Computed values

| crystal | space group | system | theory | calculated Eg [eV] | experimental value |
|---|---|---|---|---|---|
| orthorhombic antimony tetroxide (SbO₂) | Pna2₁, no. 33 | - | HSEsol | 3.41 | band gap = 3.26 eV (powder, UV-vis absorption at room temperature) |
| orthorhombic osmium diantimonide (OsSb₂) | Pnnm, no. 58 | geometry optimized with r2SCAN | an optimally tuned hybrid with spin-orbit coupling | 0.63 | band gap = 0.2 eV |